First-principles data

- In3Al2As5 (R3m), at 2 GPa: r2SCAN volume 25 Å³ per atom
- B₄PAsSb₂ (R3m), under uniaxial strain of -0.5% in the [112̄0] direction: HSE06 volume 15 Å³ per atom
- Hf-Ti-Zn compound HfTi₂Zn₃ (P4/mmm): r2SCAN volume 16 Å³ per atom
- Y₃GeTeSe (C2): mBEEF volume 27 Å³ per atom
- Y2CuAl3 (Cm): r²SCAN+SOC volume 20 Å³ per atom
- Mg₂BiSbO₆ (R3̄): PBEsol volume 13 Å³ per atom
- LaSO₃Cl (P2₁/m): r2SCAN volume 23 Å³ per atom
- barium zinc silver nitride (Ba₂ZnAgN) (P4/mmm): HSE06 volume 26 Å³ per atom
- cadmium yttrium carbide (CdY₃C) (Pm3̄m): r²SCAN-L volume 24 Å³ per atom
- ordered Mg₀.₅Cd₀.₅Se (R3m), under uniaxial strain of -2.4% in the [0001] direction: SevenNet-0 (machine-learned potential) volume 28 Å³ per atom
- TiCu2Ga (Fm-3m): r2SCAN volume 13 Å³ per atom
- ordered In₀.₅Al₀.₂₅Ga₀.₂₅Te₀.₇₅Se₀.₂₅ (Cm): PBEsol volume 29 Å³ per atom
- tantalum niobium vanadium nitride (Ta₃NbVN₅) (P3m1): r²SCAN-L volume 10 Å³ per atom
- ordered MgPbP₀.₅As₁.₅ (C2): PBEsol volume 28 Å³ per atom
- Ir-Pt compound Ir₂Pt (Immm): HSE06 volume 14 Å³ per atom
- zinc carbodiimide (ZnCN₂) (I4̄2d): rev-vdW-DF2 volume 13 Å³ per atom [experiment: volume 13.16 Å³/atom (293 K, diffraction)]
- Nb-W-Al compound Nb₂W₃Al (R3̄m): r2SCAN volume 17 Å³ per atom
- sodium barium arsenide (NaBaAs) (P4/nmm): PBEsol volume 30 Å³ per atom
- W-Ru-Ag compound W₂RuAg (Cmmm): HISS volume 15 Å³ per atom
- ordered Sn₀.₄Ge₀.₆Se₀.₄Te₀.₂S₀.₄ (Cm): r2SCAN volume 26 Å³ per atom
- MgO (Fm-3m): PET-OMat-S (machine-learned potential) volume 10 Å³ per atom [experiment: volume 9.31 Å³/atom (296 K, diffraction)]
- ordered Sn₀.₂₅Ge₀.₁₂₅Si₀.₆₂₅ (P3m1), biaxially strained by -1.6% in the (0001) plane: r2SCAN volume 23 Å³ per atom
- HfZr2Cu (P4/mmm), -0.8% biaxial strain in the (001) plane: LDA volume 19 Å³ per atom
- Ga2AlNP2 (I-4m2), +3% uniaxial strain along [001]: PBEsol volume 17 Å³ per atom